DFT results

| Crystal | Symmetry | Case | Theory | Remark | Result | observed |
|---|---|---|---|---|---|---|
| ScNb$_{2}$Si | P4/mmm | - | LDA (VWN) | doubtful | mean Fermi velocity ⟨v$_{F}$⟩ 2.933 10⁵ m/s | - |
| LuScB$_{2}$O$_{6}$ | R-3 | - | DFT (PBEsol) | - | bulk modulus K 164 GPa | - |
| TeO3 | P6322 | - | DFT (r2SCAN) | - | ΔE (vs. R-3c phase) 77.93 meV/atom | - |
| ordered Cd$_{0.5}$Hg$_{0.25}$Zn$_{0.25}$Se | Cm | - | WC | - | V/N 27.5 A^3/atom | - |
| ordered Mg$_{0.25}$Zn$_{0.5}$Cd$_{0.25}$S$_{0.5}$Se$_{0.5}$ | Pm | - | MS2 | doubtful: it includes the strain energy of another functional's geometry | heat of formation -0.86 eV per atom | - |
| SrBaTi2N4 | P4mm | - | DFT (r2SCAN) | without LO-TO splitting | top zone-centre optical mode 810 1/cm | - |
| InSn2Te3 | C2/m | - | r²SCAN+SOC | - | density of states within about 0.4 eV of the Fermi energy 0.343 states/eV per atom | - |
| RbAlO2 | I-42d | - | DFT (LDA) | - | V/N 14.8 A^3/atom | RbAlO2 (Fd-3m): volume = 15.47 Å³/atom (diffraction) |
| Na$_{2}$LaBiSe$_{3}$S | Pm | - | DFT (PBEsol) | - | hole effective mass m$_{h}$* harmonically averaged over directions 0.476 m_e; polycrystalline shear modulus in the Voigt-Reuss-Hill approximation 21.81 GPa; E$_{Hill}$ 54.85 GPa; maximum phonon frequency at Γ (simulation cell) 220.0 1/cm; energy relative to the composition-weighted average of Na$_{2}$LaBiS$_{4}$ and Na$_{2}$LaBiSe$_{4}$ in their P2/m forms 9.242 meV/atom; ν$_{VRH}$ 0.257 | - |
| NaLi2AcP2 | P-3m1 | -3% biaxial strain in the (0001) plane | DFT (r2SCAN) | - | theoretical direct band gap 1.412 eV | - |
| SrCaPt$_{3}$Cu | R3m | - | vdW-DF3-opt2 | - | density of states within about 0.4 eV of the Fermi energy 0.470 states/eV per atom; energy relative to the composition-weighted average of Ca$_{2}$Pt$_{3}$Cu and Sr$_{2}$Pt$_{3}$Cu in their R-3m forms 8.873 meV/atom | - |
| V$_{4}$Ni | C2/m | +1.5% (001) biaxial strain | DFT (PBEsol) | - | V/N 12.5 A^3/atom | - |
| FeScF$_{6}$ | R-3 | - | DFT (r2SCAN) | - | frequency of the lowest Γ-point optical mode (negative values denote imaginary frequencies) 91.74 1/cm | - |
| Nb2IrPt5 | I4/mmm | - | hybrid DFT (HSE06) | - | density of states within about 0.2 eV of the Fermi energy 0.724 states/eV per atom | - |
| Ni3InSn2 | P6/mmm | +3% biaxial strain in the (0001) plane, other dimensions held | DFT (r2SCAN) | - | density of states within about 0.2 eV of the Fermi energy 0.375 states/eV per atom; E$_{strain}$ 25.57 meV/atom; average in-plane normal stress (+ tensile, − compressive) 7.336 GPa | - |
| A15 V3Sn | Pm-3n | - | DFT (r2SCAN) | - | density of states within about 0.4 eV of the Fermi energy 1.275 states/eV per atom | - |
| ErAl$_{2}$ | P6/mmm | - | DFT (r2SCAN) | - | frequency of the lowest Γ-point optical mode (negative values denote imaginary frequencies) 165.9 1/cm | - |
| Ti$_{3}$RuCd$_{2}$ | P4/mmm | - | PBEsol+SOC | - | density of states within about 0.2 eV of the Fermi energy 0.916 states/eV per atom; maximum spin magnetic moment on a single atom 0.592 Bohr magnetons; maximum absolute site-resolved orbital moment m$_{orb}$ 0.014 Bohr magnetons | - |
| Na$_{2}$SrSe$_{2}$ | P-3m1 | - | WC | - | V/N 27.5 A^3/atom | - |
| BaHBrCl | Pm | - | DFT (PBEsol) | - | static dielectric constant 8.8 | - |
| In$_{4}$N$_{2}$PAs | P3m1 | - | hybrid DFT (HSE06) | - | heat of formation 0.08 eV per atom | - |
| AgCu$_{2}$Sn | P4mm | - | hybrid DFT (HSE06) | - | frequency of the lowest Γ-point optical mode (negative values denote imaginary frequencies) 64.45 1/cm | - |
| CaSn$_{2}$Te$_{3}$ | Immm | - | DFT (PBEsol) | - | V/N 31.5 A^3/atom | - |
| Ga$_{2}$AlB$_{3}$N$_{2}$Sb$_{4}$ | Cm | - | DFT (PBEsol) | - | V/N 17.5 A^3/atom | - |
| AcInSe$_{2}$ | P2$_{1}$/m | lattice parameters set to AcInTe$_{2}$ values | DFT (r2SCAN) | - | average nearest-neighbor distance 2.974 Å; first-shell ⟨d⟩ at the Se site 3.262 Å | - |
| Pb$_{3}$S$_{2}$Se | C2/c | -2.4% (001) biaxial strain | DFT (r2SCAN) | - | V/N 26.9 A^3/atom | - |
| Li$_{3}$NbSe$_{2}$Te$_{2}$ | Cmm2 | - | LAK | - | theoretical bandgap energy 2.08 eV | - |
| rhombohedral KNbO$_{3}$ | - | under +4.5% shear between [11-20] and [1-100] | DFT (r2SCAN) | without LO-TO splitting | top zone-centre optical mode 598 1/cm | unstrained KNbO3 (R3m): highest zone-centre phonon = 600 cm⁻¹ (A1(TO) frequency) |
| Ti4MoWAl6 | C2/m | - | hybrid DFT (HSE06) | - | V/N 15.6 A^3/atom | - |
| Sc$_{4}$Sb$_{3}$Se | Pm-3m | - | DFT (PBEsol) | - | ν$_{VRH}$ 0.264; isotropic aggregate V$_{P}$ 4.885 km/s; S-wave velocity of the polycrystalline material 2.765 km/s; Debye temperature from elastic wave velocities 320.3 K | - |
| TiF | R-3m | -2% (0001) biaxial strain | HSE06+D3(BJ) | - | theoretical bandgap energy 0.00 eV | - |
| MgCd$_{2}$STe$_{2}$ | Cm | - | DFT (LDA) | - | V/N 29.0 A^3/atom | - |